## rock-salt RbBr
r²SCAN results
lattice parameter a: 6.927 Å
experiment: a = 6.9 Å

## Ti2CN(010) surface (C2/m), slab thickness = 4.5 Å
r²SCAN results
electronic DOS in a window of about ±0.2 eV centered on the Fermi energy: 0.362 states/eV per atom

## Sc2O3 (P-3m1), (0001) surface, 22.2 Å film
PBEsol results
average nearest-neighbor distance: 2.096 Å
geometric slab thickness excluding atomic radii: 20.68 Å
shortest interatomic distance: 2.020 Å

## Ti2FeCuO6 (R3), neutral Ti-site vacancy (site 1 of 2), 40-atom cell, μ_i = μ_i(pure element)
PBEsol results
remark: doubtful
defect formation enthalpy ΔH_f: 8.12 eV

## GaSb
PBE+D3 results
G_H: 27.87 GPa
polycrystalline Young's modulus (Hill): 70.07 GPa
c11: 75.81 GPa
c12: 34.20 GPa
c44: 33.89 GPa
ν_VRH: 0.257
experiment: shear modulus = 34.2 GPa (isotropic average of measured elastic constants), Young's modulus = 88 GPa (zincblende, isotropic polycrystal average), C11 = 88.3 GPa (300 K), C12 = 40.4 GPa (single crystal, 298 K, adiabatic), C44 = 43.2 GPa (zinc blende, 300 K), Poisson's ratio = 0.31 (zincblende)

## BiAgK2Sb2 (P-4m2), Pb at the Bi position, 1 in every 4 substituted
r2SCAN+D3(BJ) results
remark: doubtful: it includes the strain energy of another functional's geometry
energy of substitution: -0.17 eV

## ScGe2SbTe5 (P3m1), neutral Sc on the Sb site, calculated in a cell of 36 atoms
rev-vdW-DF2 results
average outward displacement of the defect's nearest neighbors: -0.144 Å
maximum displacement of a host atom from its unrelaxed position: 0.266 Å

## WC-type TaN
PBEsol results
electronic DOS in a window of about ±0.4 eV centered on the Fermi energy: 0.059 states/eV per atom

## Sn2S3Se (C2/m), sheet, 2 layers
TPSS results
calculated lowest direct bandgap: 1.067 eV

## Ta(110) surface (Im-3m), slab thickness = 21.1 Å
EAM (force field) results
surface energy σ: 1.97 J/m^2
experiment: Ta (Im-3m): mean surface energy = 2.5 J/m² (solid at melting point)

## In5Ta2Hf4 (C2/c)
r²SCAN results
calculated band-gap energy: 0.00 eV

## ordered Zr0.5Ti0.5O2(100) surface (C2/m), slab thickness = 12.1 Å
MS2 results
calculated band-gap energy: 3.47 eV
experiment: bulk Zr0.5Ti0.5O2 (alloy, Pbcn): band gap = 3.65 eV (diffuse reflectance at room temperature)

## AlPt2Mg(001) surface (P21), slab thickness = 10.0 Å
r²SCAN results
calculated band-gap energy: 0.00 eV

## PbSe (Cmcm), sheet, 3 layers
LDA results
electron affinity: 3.87 eV
experiment: PbSe (Fm-3m): electron affinity = 4.2 eV

## Sb2Te3 (R-3m), sheet, 1 layer
LDA results
electron affinity: 4.48 eV

## ordered Ge0.75Si0.25(11-20) surface (R3m), film thickness: 7.9 Å, termination: H
LDA results
electron affinity: 3.50 eV

## ScTaO4 (Pc), neutral Ta vacancy, 24-atom cell
SCAN results
net spin magnetic moment per cell: 3 Bohr magnetons
maximum spin magnetic moment on a single atom: 0.800 Bohr magnetons

## AgKTe (P4/nmm), neutral Ag-site vacancy, 24-atom cell, μ_i = μ_i(pure element)
LDA results
remark: doubtful: it includes the strain energy of another functional's geometry
defect formation enthalpy ΔH_f: 0.48 eV

## ordered ZnS0.5Se0.5 (R3m), neutral S self-interstitial, calculated in a cell of 28 atoms
PBE+D3 results
calculated width of the largest electronic gap close to E_F: 1.696 eV
calculated occupied-unoccupied gap: 1.696 eV

## ordered AgBr0.25Cl0.75 (P-43m)
PBE results
remark: doubtful: it includes the strain energy of another functional's geometry
enthalpy of mixing ΔH_mix from the F-43m end members AgBr and AgCl: 1.325 meV/atom

## In4Te2SeS (Cm)
r²SCAN results
remark: doubtful: it includes the strain energy of another functional's geometry
enthalpy of formation: -0.56 eV/atom

## Co4Fe(110) surface (I4/mmm), slab thickness = 5.2 Å
PBEsol results
average nearest-neighbor distance: 2.419 Å
geometric slab thickness excluding atomic radii: 3.490 Å
shortest interatomic distance: 2.402 Å

## Pb4NiRh (I422)
r²SCAN results
electronic DOS in a window of about ±0.4 eV centered on the Fermi energy: 0.591 states/eV per atom

## chalcopyrite InCuS2(110) surface (I-42d), slab thickness = 3.9 Å
r²SCAN results
calculated lowest direct bandgap: 1.758 eV
experiment: bulk InCuS2 (chalcopyrite, I-42d): band gap = 1.55 eV